Computed values

At the PBEsol level, Zr3Hf2O10 (C2/m) shows a density of 8.163 g/cm³, a mean distance to the nearest neighbour of 2.175 Å, a lattice constant a of 11.84 Å, a lattice constant b of 3.570 Å, a lattice constant c of 8.744 Å and a β of the conventional cell of 119.5 °. According to PBE, Mn2IrPd (C2/m) (under biaxial strain of +2% in the (001) plane) has a magnetic moment of 0.00 μB/atom. At the HSE06 level, a nanosheet of Hf2Zr2Se4Te3S (uniaxial ε = +1% along the shortest lattice translation) (remark: doubtful: the step to a band edge, which was taken from another method's bands, may not hold here) shows an ionization potential of 5.16 eV. According to RPBE, CsAlSiO4 (P1) (remark: doubtful: it includes the strain energy of another functional's geometry) has a formation energy of -2.59 eV/atom. At the PET-OMAD-S (machine-learned potential) level, PbSi5N8 (Pm) shows a volume of 11.4 Å³/atom. At the PBEsol level, MgGeNP (P3m1) (-1% uniaxial strain along [11-20]) shows a static dielectric constant of 11.2. According to PBEsol, AuAg2CuIn12 (Pmm2) (under biaxial strain of -1.6% in the (100) plane) (remark: doubtful) has an energy relative to the unstrained cell of 3.008 meV/atom. At the PBEsol level, BaCaO2 (R-3m) (remark: doubtful: the cell is unstable against strain in DFT) shows an elastic constant C11 of 63.18 GPa, an elastic constant C12 of 25.39 GPa, an elastic constant C13 of 30.33 GPa, an elastic constant C33 of 153.4 GPa and an elastic constant C44 of -45.81 GPa. According to EAM (force field), TiMo2Ni9 (R3m) (remark: without LO-TO splitting) has a highest zone-center phonon of 347 cm-1. At the MACE-MPA-0 (machine-learned potential) level, Cd2SSe (R-3m) shows a shear modulus (Hill average) of 28.10 GPa, a Young's modulus (Hill average) of 73.48 GPa, an elastic constant C11 of 99.29 GPa, an elastic constant C12 of 44.39 GPa, an elastic constant C13 of 46.11 GPa and an elastic constant C33 of 100.2 GPa. According to PBEsol, KNaGa2Te4 (I422) (+1% uniaxial deformation along [110]) (remark: without LO-TO splitting) has a highest zone-center phonon of 223 cm-1. According to PBE, Pt3Ni3Al2 (Pmmm) (biaxially strained by +2.4% in the (001) plane, cell otherwise fixed) has a magnetic moment of 0.18 μB/atom. At the PBEsol level, Ta7WC6Si2 (Cm) (-0.8% uniaxial deformation along [001]) shows a density of states within about 0.4 eV of the Fermi level of 0.378 states/eV per atom. At the SevenNet-l3i5 (machine-learned potential) level, Ga3P2As (P3m1) (constrained to the In3P2As lattice) shows a lowest optical phonon at the zone centre (negative if imaginary) of 70.17 cm⁻¹. At the PET-OMAD-S+D3(BJ) (machine-learned potential) level, InGaAl2N4 (Pm) (+1.5% uniaxial strain along [100], other dimensions held) shows an energy relative to the unstrained cell of 2.746 meV/atom and a uniaxial stress, positive in tension of 4.990 GPa. According to HSE06@PBE, Al3PAs2 (Cmc21) (+3% uniaxial strain along [010], other dimensions held) has a calculated smallest direct gap of 2.383 eV. At the PBE level, T1-phase NaNbO3 (remark: doubtful: it includes the strain energy of another functional's geometry) shows an energy relative to the Pm-3m structure of -13.08 meV/atom. According to PBEsol, 6H-SiC (P63mc) (+4.5% biaxial strain in the (0001) plane) has a strain normal to the (0001) plane of -0.855 %. According to PBE+D3(BJ), ReSSe (P-3m1) has an elastic constant C33 of 70.46 GPa, an elastic constant C44 of 17.64 GPa and a Poisson's ratio (Hill average) of 0.271. At the LDA level, Ga3AlSb4 (Amm2) shows a lattice constant a of 4.302 Å, a lattice constant b of 8.597 Å, a lattice constant c of 12.13 Å, a density of 5.353 g/cm³, a mean distance to the nearest neighbour of 2.627 Å and a shortest distance from Ga to its first shell of neighbours of 2.622 Å. According to MACE-MPA-0 (machine-learned potential), MgCd2O3 (Cmc2_1) has a formation energy of -1.69 eV/atom. According to PBEsol, Hf3WTi2N6 (C2/m) has a volume of 10.5 Å³/atom. According to MACE-MPA-0 (machine-learned potential), beta-Sn3N4 has a shear modulus (Hill average) of 36.59 GPa, a Young's modulus (Hill average) of 100.2 GPa, an elastic constant C11 of 178.2 GPa, an elastic constant C12 of 103.3 GPa, an elastic constant C13 of 93.08 GPa and an elastic constant C33 of 223.8 GPa. Experimentally, Sn3N4 (γ, spinel, Fd-3m) has a shear modulus of 64 GPa (nanoindentation). According to PBE, ScGa2AlO6 (R3) (remark: doubtful) has a hole mass (harmonic mean over directions) of 2.343 m_e. At the r2SCAN level, a sheet of Sn2PtS4Se2 (-1.6% biaxial strain in its plane) shows an energy relative to the unstrained cell of 6.393 meV/atom and a mean in-plane stress, positive in tension of -1.698 N/m. According to MACE-MPA-0 (machine-learned potential), Au3Cu3Sn2 (R-3m) has a formation energy of 0.02 eV/atom. According to PET-OMat-S (machine-learned potential), Os2FeSn (Fm-3m) (remark: without LO-TO splitting) has a highest zone-center phonon of 204 cm-1. At the r2SCAN level, WReTe4 (P-6m2) (at 4 GPa) shows a density of states within about 0.2 eV of the Fermi level of 0.587 states/eV per atom. According to HSE06@PBE, BaCaMg4P4 (P2/m) (+3% biaxial strain in the (100) plane, other dimensions held) has a calculated smallest direct gap of 1.997 eV. According to PBEsol, Si3GeN4SeO (P1) (P1 order with 42% unlike pairs) has a density of 3.864 g/cm³, a mean distance to the nearest neighbour of 1.768 Å, a lattice constant a of 5.599 Å, a lattice constant b of 7.349 Å and a lattice constant c of 7.450 Å. According to PBEsol, KYAg10 (P6/mmm) (+1.6% uniaxial deformation along [1-100]) has a mean transverse strain of -0.515 %. According to SCAN, zinc-blende InP (F-43m) has a volume of 25.4 Å³/atom. Measurements on it find a volume of 25.41 Å³/atom (diffraction).